First-principles data

compound, symmetry, system, method, remark, calculated band gap [eV], experiment
MnLiSe2, P-3m1, -, r2SCAN meta-GGA, -, 0.00, -
NbO5As, P4/n, -, G0W0 with spin-orbit coupling, -, 5.48, -
Cd27Be6Ga2S35, P1, -, HSEsol, -, 0.82, -
Ru8Gd2CsSi4As4, P4/mmm, -, r2SCAN meta-GGA, -, 0.00, -
ReO3-type ScF3, -, -, HSE06 hybrid DFT, -, 8.78, -
GaNdO3, Pnma, start: r²SCAN, GW (G0W0@r²SCAN), 4f levels left out, 6.04, band gap 3.8 eV (single crystal)
CdSiN2, Pna21, -, DD-r²SCANH with spin-orbit coupling, -, 3.33, -
CoBiO3, R3c, -, HSE06 hybrid DFT, -, 2.05, "CoBiO3 (tetragonal perovskite, P4mm): band gap 1.7 eV (powder, soft X-ray emission and absorption)"
Li3ScHfO5, Cm, -, r2SCAN meta-GGA, -, 4.77, -
SnNiF8, P-1, -, HSE06 hybrid DFT, -, 3.40, -
AgAlPo2, I-42d, -, HSE06 hybrid DFT, without spin-orbit coupling, 0.59, -
Sn5Zr2Te2, I4/mmm, -, r2SCAN meta-GGA, -, 0.00, -
beta-AlGaO3, -, -, HSE06 hybrid DFT, -, 5.20, "AlGaO3 (alloy, R-3c): band gap 6.45 eV (film, XPS energy-loss onset)"
Au2PdZr, Pmmn, -, HSE06 hybrid DFT, -, 0.00, -
Sc5CoS4, I4/m, -, r2SCAN meta-GGA, -, 0.00, -
Zn3CdTe4, P-43m, -, HSE06 hybrid DFT, -, 2.04, -
SnZn26Te27, Cm, -, HSE06 hybrid DFT, -, 2.05, -
MgGaAlON2, Cmc21, -, HSE06 hybrid DFT, -, 3.13, -
MoNb7IrTi7La8O48, P1, start: r²SCAN, GW (G0W0@r²SCAN), -, 2.06, -
Hf2Al2PbC3, R-3m, -, r2SCAN meta-GGA, -, 0.00, -
AgMnF6, P-1, -, HSE06 hybrid DFT, -, 2.36, -
BiCa2I, Fd-3m, -, r²SCAN+rVV10, -, 1.27, -
PtBi2O4, P-1, -, r²SCAN+D4, -, 1.14, -
Mo2WTe6, Pmn21, -, HSE06 hybrid DFT, -, 0.00, -
CsAlWSi2N5, P1, -, r²SCAN+rVV10, -, 0.00, -
Zn2MgRb2Si2H10, P-1, -, DD-RSH-CAM with spin-orbit coupling, -, 4.22, -
GaV4SiC2, P-6m2, -, r2SCAN meta-GGA, -, 0.00, -
wurtzite ZnS, P63mc, -, an optimally tuned hybrid with spin-orbit coupling, -, 4.07, "band gap 3.91 eV (2H, 2 K, gap at Gamma)"
Mg3V2O5, C2/m, -, r²SCAN+U, -, 2.32, -
CuK15Si16O16N16, P1, -, HSE06 hybrid DFT, -, 5.14, -
Al2CuLiSe4, I-4, -, r²SCAN+rVV10, -, 2.26, -
Be3Pd2Rh3, P4/mmm, -, DFT-LDA, -, 0.00, -